DFT results

CsCl-type RuV
functional: SCAN+rVV10
density of states within about 0.4 eV of the Fermi level: 1.526 states/eV per atom

CrB-type yttrium monosilicide
functional: r2SCAN
lattice constant a: 4.284 Å
lattice constant b: 10.57 Å
lattice constant c: 3.835 Å
density: 4.475 g/cm³
mean distance to the nearest neighbour: 2.725 Å
mean distance from Si to its 2 nearest neighbours: 2.493 Å
experiment: a = 4.26, b = 10.53, c = 3.83 Å (orthorhombic Cmcm, 300 K, powder XRD, on the paper's own axes), density = 4.54 g/cm³ (BCr type)

Ag₂AlGaO₄ in R-3m, no. 166, 2 + 2 superlattice
functional: r2SCAN
formation energy: -1.80 eV/atom

Ag₂Sb₂SeTe in Pmc2₁, no. 26, 1 + 1 superlattice
functional: PBEsol
density of states within about 0.4 eV of the Fermi level: 0.143 states/eV per atom

InSnTi₆ in P2₁/m, no. 11, 2 + 2 superlattice
functional: r2SCAN
density: 6.018 g/cm³
mean distance to the nearest neighbour: 2.836 Å
lattice constant a: 5.270 Å
lattice constant b: 4.779 Å
lattice constant c: 11.41 Å
β of the conventional cell: 90.04 °

TaNbPd2 in Pmma, 1 + 1 superlattice
functional: PBEsol+SOC
computed band gap: 0.00 eV

CCuInTb₂ in P4/mmm, no. 123
functional: SevenNet-0 (machine-learned potential)
shear modulus (Hill average): 29.35 GPa
Young's modulus (Hill average): 79.04 GPa
elastic constant C11: 148.1 GPa
elastic constant C12: 48.81 GPa
elastic constant C13: 59.00 GPa
elastic constant C33: 144.1 GPa

Mn₃RhTi₂Zr₂ in P4mm, no. 99, 2 + 2 superlattice
functional: PBEsol
magnetic moment: 0.15 μB/atom

AgO₂Y in P6₃/mmc, no. 194
functional: LDA
computed band gap: 2.48 eV

CdCsMgRbSb₂ in Pmm2, no. 25, 1 + 1 superlattice
functional: PET-OMAD-S (machine-learned potential)
bulk modulus: 19 GPa

GeO₄Ti in P2₁, no. 4, 2 + 2 superlattice
functional: PBEsol+DMFT
largest lasting moment of a d shell in the paramagnet: 0.025 μB
largest instantaneous moment of a d shell: 1.199 μB

silver aluminum sulfide in P3m1, no. 156
functional: PBEsol
remark: doubtful
electron effective mass: 0.37 m_e